DFT results

Task: estimate the r2SCAN result for IrRuSn6 [Cmce] (no spin).
Answer: density ρ 9.31 g cm⁻³, cohesive energy 4.21 eV/atom and total DOS at the Fermi energy 0.515 per eV per atom

Q: What does r2SCAN give for Cm2Zr2O7 [Fd-3m]?
A: The energy of the lowest non-ferromagnetic order relative to the ferromagnetic state is -15.4 meV per magnetic atom.

Task: estimate the r²SCAN+U result for NiInO3 [R3].
Answer: magnetic moment 0.2 Bohr magnetons per atom

Experiment gives BeSe (F-43m) a cohesive energy of 725 kJ/mol (heats of formation).
Q: What does diffusion Monte Carlo on cohesion (with LDA's fixed nodes) give for wurtzite beryllium selenide?
A: The atomisation energy per atom calculated with diffusion QMC is 3.96 eV/atom.

Task: estimate the r2SCAN result for BaSe4V [P31c].
Answer: formation energy from the elements -1.2 eV/atom

Q: What does r2SCAN give for HfO4Pd [P21/c]?
A: The V/N is 11 Å³ per atom.

Task: estimate the r2SCAN result for AlBN2 [P21].
Answer: magnetic moment 0.0 Bohr magnetons per atom

Task: estimate the r2SCAN result for BaIn2Se6Zr [P21/m].
Answer: theoretical minimum direct band gap 1.32 eV

Q: What does r²SCAN+U give for MgFe8Ga2TiO16 [I-42d]?
A: The V/N is 11 Å³ per atom.

Task: estimate the r2SCAN result for the (21-30) surface of NiAs-type BiRh.
Answer: WF 4.5 eV

Q: What does r²SCAN+U give for Mn2O5W [P1]?
A: The theoretical minimum direct band gap is 2.38 eV.

Task: estimate the r²SCAN+U+rVV10 result for Fe3O4(OH)·2H2O [Cc].
Answer: K_0 115 GPa

Task: estimate the r²SCAN+U result for Ni3O5Ti [P1].
Answer: highest magnetic moment on any atom 1.68 Bohr magnetons, spontaneous magnetization 0.00 T and energy of the lowest non-ferromagnetic order relative to the ferromagnetic state -70 meV per magnetic atom

Q: What does r2SCAN give for the (112) surface of PtSi4Zr4 [C2/m]?
A: The WF is 4.2 eV.

Q: What does the RPA on the spins' coupling (on r²SCAN+U's orbitals) give for MnFe2O4 [P3m1]?
A: The FM stabilisation energy in the random-phase approximation (RPA) is -299 meV per magnetic atom.

Task: estimate the r2SCAN result for Mg2O5Ta2 [P-3m1].
Answer: V/N 11 Å³ per atom

Task: estimate the r2SCAN result for the (111) surface of InV6Zn [P4/mmm].
Answer: WF 4.0 eV

Task: estimate the r²SCAN+U+rVV10 result for Co3O2(TeO3) [P-1].
Answer: density ρ 5.71 g cm⁻³ and E_hull (compound itself excluded from the hull) 89 meV atom⁻¹

Q: What does r2SCAN give for CsK4BaMg8Ga8(NO)F48·2H2O [P1]?
A: The V/N is 14 Å³ per atom.

Task: estimate the r2SCAN result for N5Nb2SrTi [Cmcm].
Answer: density ρ 5.50 g cm⁻³, E_hull (compound itself excluded from the hull) -12 meV atom⁻¹, cohesive energy 6.18 eV/atom and total DOS at the Fermi energy 0.19 per eV per atom

Task: estimate the r2SCAN result for Li2BaSiO4 (barium lithium orthosilicate) [P63cm].
Answer: energy release (−ΔE) for reaction with water ice 0.10 eV per molecule and first-step gravimetric water uptake from ice, relative to the starting solid 11.1 %

In experiments on U2SiO8·2H2O (Fddd), the volume is 12.83 Å³/atom (diffraction).
Task: estimate the r²SCAN+rVV10 result for U2SiO8·2H2O [Fddd].
Answer: V/N 13 Å³ per atom

Q: What does r2SCAN give for the (110) surface of Ga2InMnTi4 [P4/mmm]?
A: The surface energy per unit area is 1.5 J m⁻².

Q: What does r2SCAN give for Mg2N3Nb [Fddd]?
A: The formation energy from the elements is -1.2 eV/atom.